First-principles data

SnCu (Cmcm) by LDA => volume 17.5 Å3/atom; vs measured: SnCu (P63/mmc): volume = 19.33 Å³/atom (diffraction)
Sc2Zn3Ge (R-3m, No. 166) by PBEsol => average DOS within approximately ±0.2 eV of the Fermi level 0.710 states/eV per atom, GH 56.26 GPa, E_Hill 140.9 GPa, elastic stiffness constant C11 175.8 GPa, elastic stiffness constant C12 62.46 GPa, elastic stiffness constant C13 61.22 GPa
Rh5Cu (P4/mmm, No. 123) by PET-OMat-S (machine-learned potential) (remark: without LO-TO splitting) => ω_max(Γ) 237 1/cm
ordered Ge0.375Si0.625C (P3m1, No. 156) by PBEsol => B0 208 GPa
V2Pd (Fmmm, No. 69) by WC => average DOS within approximately ±0.2 eV of the Fermi level 1.054 states/eV per atom, average band velocity magnitude at EF 3.026 10⁵ m/s
SrHfCu4Al2 (P-6m2, No. 187) by r2SCAN+SOC => average DOS within approximately ±0.2 eV of the Fermi level 0.465 states/eV per atom
Y3Zr (Pmm2, No. 25) by PBEsol => electron-phonon coupling parameter 0.848, electron mean free path λ (300 K) 1.684 nm
ordered Zn0.75Cd0.25O (Pmmm, No. 47) by vdW-DF2 => volume 11.9 Å3/atom